1. AlIn3O6 (R3), -1.6% biaxial strain in the (0001) plane: PBE energy difference ΔE with respect to the unstrained lattice 7.231 meV per atom, average in-plane stress (tensile positive) -5.880 GPa
2. Ge2SSe (P21/m): PET-MAD-S 1.6 (machine-learned potential) (remark: doubtful: it includes the strain energy of another functional's geometry) energy per atom referenced to the Pmn21 atomic arrangement -0.654 meV per atom
3. W (Fm-3m): LDA average DOS within approximately ±0.2 eV of the Fermi level 1.214 states/eV per atom, average Fermi velocity 4.921 10⁵ m/s
4. TaLa3O7 (Cmmm), -0.5% biaxial strain in the (001) plane: HSE06@PBE computed smallest direct gap 5.498 eV [experiment: unstrained TaLa3O7 (orthorhombic weberite, Cmcm): band gap = 4.6 eV]
5. hexagonal molybdenum phosphide, -0.75% biaxial strain in the (0001) plane: PBE unit cell dimension a 3.218 angstrom, c 3.208 angstrom, density 7.327 g cm⁻³, mean NN distance 2.454 angstrom, shortest center-to-vertex distance in the Mo coordination polyhedron 2.454 angstrom, distance from Mo to its farthest first-shell neighbor 2.454 angstrom [experiment: unstrained MoP (WC type, hexagonal, P-6m2): a = 3.23, c = 3.207 Å; unstrained MoP (hexagonal, P-6m2): density = 7.34 g/cm³ (298 K)]
6. aluminum nitride: vdW-DF-C09 (remark: without LO-TO splitting) highest optical phonon frequency at Γ 708 1/cm [experiment: AlN (F-43m): highest zone-centre phonon = 646 cm⁻¹ (film, infrared spectroscopic ellipsometry)]
7. rock salt tantalum carbide, -1% uniaxial strain along [111]: PBE V/N 11.2 Å3/atom [experiment: unstrained TaC (Fm-3m): volume = 11.04 Å³/atom (diffraction)]
8. NbHf3N4 (C2/m): PBEsol V/N 11.2 Å3/atom
9. zinc selenide, -1% biaxial strain in the (111) plane: GW (G0W0@LDA) computed energy band gap 1.86 eV [experiment: unstrained ZnSe (cubic, F-43m): band gap = 2.8 eV]
10. calcium titanate (Amm2): PBEsol ⟨ε∞⟩ 5.751, orientationally averaged refractive index in the long-wavelength limit 2.398 [experiment: CaTiO3 (Pnma): electronic permittivity = 6 (square of refractive index); CaTiO3 (perovskite, Pnma): refractive index = 2.34 (mean index)]
11. HfSSe (R3m): r2SCAN+rVV10 compression modulus 41 GPa
12. GaIn2ScN4 (P3m1), -2.4% biaxial strain in the (0001) plane: PBE hole effective mass mh* harmonically averaged over directions 0.585 m_e, energy difference ΔE with respect to the unstrained lattice 14.06 meV per atom, average in-plane stress (tensile positive) -6.485 GPa
13. Sr6GeN2S (P4/mmm): PBEsol density 4.233 g cm⁻³, mean NN distance 2.717 angstrom, unit cell dimension a 5.039 angstrom, c 10.17 angstrom, avg. NN distance at the Ge site (12 neighbors) 3.504 angstrom
14. Al10MoW (P312), +3.38% shear strain between [11-20] and [1-100]: BLYP average DOS within approximately ±0.4 eV of the Fermi level 0.185 states/eV per atom
15. ZrGeH3 (Cmcm): PW91 computed energy band gap 0.00 eV
16. GaB3N3As (Pmm2): r2SCAN+D3(BJ) (remark: doubtful) hole effective mass mh* harmonically averaged over directions 0.378 m_e